First-principles data

According to DFT-LDA, a two-dimensional structure of 3R-molybdenum(IV) sulfide (2 layers thick) (remark: doubtful) has a valence band maximum below the vacuum level of 5.65 eV. Measurements on MoS2 (2H monolayer, P63/mmc) find an ionisation energy of 6.02 eV (monolayer, UPS).
According to HSE03, the RbKBrI (110) surface (space group No. 123) (10.6 Å slab) has a valence band maximum below the vacuum level of 6.36 eV.
At the DFT (PBEsol) level, a sheet of alpha-PbO (space group P4/nmm) (5 layers) shows a valence band maximum below the vacuum level of 4.04 eV.
According to r2SCAN meta-GGA, the ferroelectric lithium metatantalate (11-20) surface (7.7 Å slab) has a valence band maximum below the vacuum level of 7.32 eV.